Calculations on Hg3Tl2Te4 in C2/c with B3LYP (remark: it relaxed far from the starting structure) yield a V/N of 45.0 Å^3/atom. When it is measured, the volume is 31.42 Å³/atom (293 K, diffraction).
With OFR2, we obtain for Hf3Ge2 in P4/mbm a unit-cell edge length a of 7.084 Å and a cell parameter along the c axis of 3.670 Å. Experiment gives it a = 7.06, c = 3.72 Å (U3Si2 type).
With r2SCAN, we obtain for HgF in I4/mmm a V/N of 18.5 Å^3/atom. When it is measured, the volume is 18.25 Å³/atom (diffraction).
Calculations on CeRhAs in Pnma with BLYP yield a spin moment of cerium of 0.00 Bohr magnetons.
Calculations on rocksalt barium selenide in Fm-3m with vdW-DF3-opt2 yield a zone-centre transverse optical phonon frequency of 109 cm^-1. In experiments on BaSe (Fm-3m), the zone-centre TO phonon is 100 cm⁻¹.
With optB88-vdW, we obtain for cattierite (cobalt disulfide) a V/N of 14.1 Å^3/atom. Measurements on CoS2 (Pa-3) find a volume of 14.16 Å³/atom (295 K, diffraction).
With r2SCAN+D3, we obtain for Fe2SiO4 (iron orthosilicate) in Pnma (remark: D3 may have made this false) a unit-cell edge length a of 10.349 Å, a lattice parameter b of 6.074 Å and a cell parameter along the c axis of 4.841 Å. In the lab, it shows a = 10.448, b = 6.076, c = 4.814 Å (77 K, diffraction, on the paper's own axes).
Calculations on PtSe2 (platinum diselenide) in P-3m1 with PBEsol yield a ΔHf of -0.41 eV atom⁻¹.
Calculations on Pd3P2S8 (palladium thiophosphate) in P-3m1 with r2SCANh yield a ΔHf of -0.44 eV atom⁻¹.
Calculations on anti-La2O3-type Mg3Sb2 with r2SCAN+rVV10 yield a V/N of 25.9 Å^3/atom. In experiments on it, the volume is 26.18 Å³/atom (diffraction).
Calculations on chalcopyrite cadmium germanium arsenide in I-42d with rVV10 yield a V/N of 26.8 Å^3/atom.
Calculations on GaDy4SbS9 in Aea2 with r2SCAN+D3 yield a V/N of 21.5 Å^3/atom. Experiment gives it a volume of 21.73 Å³/atom (293 K, diffraction).